DFT results

hybrid DFT (HSE06) run on Ba3SrCa4Re8O24 (space group P1, triclinic) finished: cell volume per atom = 18.7 Å3/atom
r²SCAN+rVV10 run on BiPtO4 (space group P1, triclinic) finished: cell volume per atom = 12.6 Å3/atom
DFT (r2SCAN) run on SbO(AsO4) (space group C2/c, monoclinic) finished: ρ = 4.89 g/cc, E_hull (compound itself excluded from the hull) = 9 meV/atom, E_coh = 4.18 eV/atom
DFT (r2SCAN) run on FeNi5Ge2 (space group I41/amd) finished: ρ = 9.08 g/cc, E_hull (compound itself excluded from the hull) = 66 meV/atom, E_coh = 4.62 eV/atom, D(EF) = 0.84 per eV per atom
DFT (r2SCAN) run on NiPd2 (space group P-3m1, trigonal) finished: maximum local magnetic moment = 1.16 μ_B, μ0M = 0.00 T, magnitude of the spin polarisation of the Fermi-level density of states = 0.00 %, energy advantage of parallel spin alignment over the best alternative arrangement = -19 meV per magnetic atom
hybrid DFT (HSE06) run on InOsO4 (space group I41md) finished: maximum local magnetic moment = 1.28 μ_B, μ0M = 0.00 T, energy advantage of parallel spin alignment over the best alternative arrangement = -150 meV per magnetic atom
DFT (r2SCAN) run on AuZn (space group P213, cubic), (100) facet finished: workfunction = 4.59 eV
DFT (PBEsol) run on CsEuScF7 (space group Cmcm, orthorhombic) finished: f-electron excitation energy to the unoccupied bands in the Hubbard-I approximation = 9.2 eV
r²SCAN+rVV10 run on Bi2MnHfS6 (space group C2/m, monoclinic) finished: formation energy = -0.97 eV/atom
r²SCAN+rVV10 run on YMg2PO6 (space group R-3, rhombohedral) finished: formation energy = -2.85 eV/atom
DFT (r2SCAN) run on VSi2N4 (space group P63/mmc, hexagonal) finished: modulus of rigidity = 73 GPa, elastic modulus (E) = 178 GPa
DFT (r2SCAN) run on rock-salt BaS (space group Fm-3m) finished: modulus of rigidity = 25.9 GPa, elastic modulus (E) = 65.1 GPa
DFT (r2SCAN) run on C54 titanium digermanide (space group Fddd, orthorhombic) finished: total magnetic moment per atom = 0.00 μB/atom
DFT (r2SCAN) run on V2RuAg (space group I4/mmm, tetragonal) finished: ρ = 9.02 g/cc, E_hull (compound itself excluded from the hull) = 430 meV/atom, E_coh = 4.48 eV/atom, D(EF) = 0.81 per eV per atom
DFT (r2SCAN) run on vanadia (V2O5) (space group C2/m, monoclinic) finished: cell volume per atom = 13.1 Å3/atom; vs observed: V2O5 (Pmmn): volume = 12.80 Å³/atom (292 K, diffraction)
DFT (r2SCAN) run on Ni2Pd6Te (space group Cmmm, orthorhombic) finished: bulk modulus = 152 GPa